DFT (PBEsol) gives K6Au2Si5Ge3 [Pm] a V/N of 29.0 Å³/atom.
DFT (PBEsol) gives Hg2SeS [P-4m2] a V/N of 27.2 Å³/atom.
DFT (PBE) predicts that B1 SrTe has a V/N of 38.0 Å³/atom.
DFT (PBEsol) gives FeB-type TiSi [Pnma] a V/N of 14.5 Å³/atom.
rigid-ion Morse (force field) gives TiSnGe4O12 [C2] a V/N of 13.3 Å³/atom.
DFT (PBE) gives NbWCr2N2 [P4mm] a V/N of 11.0 Å³/atom.
PBE+D3(BJ) gives Ag4BrClI2 [I4mm] a V/N of 26.8 Å³/atom.
MACE-MPA-0 (machine-learned potential) predicts that CdHgTeSe [Pm] has a V/N of 33.7 Å³/atom.
PET-OMAD-S (machine-learned potential) predicts that PtNiSi2 [Pmn21] has a V/N of 13.4 Å³/atom.
DFT (PBEsol) gives In2PAs [P3m1] a V/N of 26.8 Å³/atom.
DFT (PBE) predicts that Ga3AlO6 [R3] has a V/N of 9.8 Å³/atom.
PET-OMat-S (machine-learned potential) predicts that HfVO4 [P2_1] has a V/N of 10.6 Å³/atom.
DFT (PBEsol) predicts that Na2ZnSnO4 [C2/m] has a V/N of 11.4 Å³/atom.
DFT (PBE) predicts that ScInO3 [R3c] has a V/N of 12.5 Å³/atom.
WC gives Co4HfZrGe4 [Cmmm] a V/N of 14.3 Å³/atom.
Experiment gives Cu2GeSe3 (Cc) a volume of 21.48 Å³/atom (293 K, diffraction). DFT (PBE) gives orthorhombic Cu2GeSe3 [Imm2] a V/N of 22.4 Å³/atom.
When GeO2 (P3121) is measured, the volume is 13.54 Å³/atom (298 K, diffraction). MACE-MPA-0 (machine-learned potential) gives hexagonal GeO2 a V/N of 14.4 Å³/atom.
Measurements on Mn3Si (Fm-3m) find a volume of 11.71 Å³/atom (diffraction). DFT (r2SCAN) predicts that Mn3Si [Fm-3m] (remark: doubtful) has a V/N of 10.8 Å³/atom.
MACE-MPA-0 (machine-learned potential) predicts that BaCaAl7Ga [P2] has a V/N of 22.4 Å³/atom.
DFT (LDA) predicts that MgCdF4 [P4/mmm] has a V/N of 11.2 Å³/atom.
Stillinger-Weber (force field) gives Cd5S3Se2 [Cm] a V/N of 25.9 Å³/atom.
As measured, SnO2 (P42/mnm) has a volume of 11.97 Å³/atom (diffraction). MACE-MPA-0 (machine-learned potential) gives pyrite-type SnO2 [Pa-3] a V/N of 11.4 Å³/atom.
In the lab, FeRh (Pm-3m) shows a volume of 13.41 Å³/atom (diffraction). DFT (PBE) predicts that B2 FeRh [Pm-3m] has a V/N of 13.6 Å³/atom.
SevenNet-l3i5 (machine-learned potential) predicts that ε-Hf3N2 has a V/N of 14.0 Å³/atom.